When KAg3CdC6N6 (P312) (+1% equibiaxial strain in (0001)) is calculated with HSE06, the theoretical bandgap energy is 3.5 eV. When β-AgAlO2 (ε_[010] = +1%, uniaxial) is calculated with rev-vdW-DF2, the theoretical minimum vertical band gap is 1.058 eV. We ran r2SCAN on Cd5HgS3Te3 (Cm) (+0.8% biaxial strain in the (001) plane) and found that its mean atomic volume is 30 Å³ per atom. When Nb5Mo (P4/mmm) is calculated with PBEsol, the DOS within ~0.2 eV of EF is 1.157 states/eV per atom. We ran HSEsol on an atomically thin sheet of ordered GeS1.5Se0.5 and found that its CBM depth below vacuum is 5.6 eV. We ran PBEsol on NiAs-type IrSn (P63/mmc) (+0.75% biaxial strain in the (11-20) plane) and found that its mean atomic volume is 19 Å³ per atom. In experiments on unstrained IrSn (P63/mmc), the volume is 19.05 Å³/atom (diffraction). We ran HSEsol on SrMgS2 (Pmmn) and found that its theoretical bandgap energy is 3.2 eV. When Sc3RuIr2In3 (P-62m) is calculated with PBEsol, the formation energy is -0.6 eV/atom. We ran BEEF-vdW on FeZn2 (I4/mmm) (spin-parallel state) and found that its DOS within ~0.4 eV of EF is 0.473 states/eV per atom, its spin polarization near the Fermi level is -29.67 % and its maximum local spin moment is 2.475 Bohr magnetons. When ErCoC (P4_2/mmc) (ε_[100] = -1.6%, uniaxial) is calculated with r2SCAN (remark: doubtful: the cells may be in different spin or electronic states, so their differences needn't come from the stated change), the DOS within ~0.2 eV of EF is 0.524 states/eV per atom, the spin polarization near the Fermi level is -41.76 %, the maximum local spin moment is 2.896 Bohr magnetons, the strain energy is 24.63 meV per atom and the tension-positive uniaxial stress is -4.816 GPa. We ran PBEsol+D3(BJ) on Cu2ZnSiS2Te2 (C2) (remark: doubtful: it includes the strain energy of another functional's geometry) and found that its formation energy is -0.2 eV/atom. We ran PBEsol on Co5AlCu (I4mm) (-0.8% equibiaxial strain in (001)) and found that its DOS within ~0.2 eV of EF is 1.090 states/eV per atom, its spin polarization near the Fermi level is -61.00 %, its maximum local spin moment is 1.662 Bohr magnetons, its strain energy is 0.616 meV per atom and its average in-plane stress (σxx + σyy)/2 (tensile > 0) is -1.078 GPa. We ran r2SCAN on C40 WAl2 (at 4 GPa) and found that its theoretical bandgap energy is 0.0 eV. When LiGe2As3 (Imm2) is calculated with PET-OMat-S (machine-learned potential), the lowest q = 0 optical phonon frequency ν_opt (minus sign if imaginary) is 62.02 1/cm. We ran PBEsol on K2MgCl2I2 (I4/mmm) (at 1 GPa) and found that its optical absorption threshold at 10 per micron is 5.068 eV, its reflectivity R(λ = 589 nm) is 10.82 %, its index of refraction n for 589 nm light is 1.980, its extinction coefficient at 589 nm is 0.000, its index of refraction n for 193 nm light is 2.590 and its extinction coefficient at 193 nm is 1.459. When MgTiO3 (I4/m) is calculated with rigid-ion Morse (force field) (remark: without LO-TO splitting), the highest optical phonon frequency at Γ is 866 1/cm. In the lab, MgTiO3 (R-3) shows a highest zone-centre phonon of 714 cm⁻¹ (powder, 293 K, Raman spectroscopy). When BaZrS4 (C2/c) is calculated with HSE06, the formation energy is -1.6 eV/atom. When C4H10N4O2 (P2_1/c) ([010], [001] shear strain component = +3.6%) is calculated with r2SCAN+rVV10, the theoretical bandgap energy is 4.6 eV. We ran v2-sregTM on ZrIrGa5 (P4/mmm) (+2% biaxial strain in the (001) plane, other dimensions held) and found that its DOS within ~0.2 eV of EF is 0.403 states/eV per atom. When TiSn2Se3S3 (R3) is calculated with PBEsol+DMFT, the long-time d-shell moment in the paramagnet (maximum over sites) is 0.000 Bohr magnetons and the max. d-shell μ_inst is 1.424 Bohr magnetons. We ran r2SCAN on BeAg2SiTe3S (P1) (remark: doubtful) and found that its effective mass of electrons is 0.34 m_e. When HfPd8 (I4/mmm) (+3% axial strain along [001] at fixed cross-section) is calculated with HSE06, the theoretical bandgap energy is 0.0 eV. When Pb3Mg3SSe5 (P3m1) ([0001], [1-100] shear strain component = +4.5%) is calculated with revPBE0, the theoretical bandgap energy is 1.5 eV. When Ir2PtAl3 (P4/mmm) is calculated with SevenNet-l3i5 (machine-learned potential) (remark: without LO-TO splitting), the highest optical phonon frequency at Γ is 399 1/cm.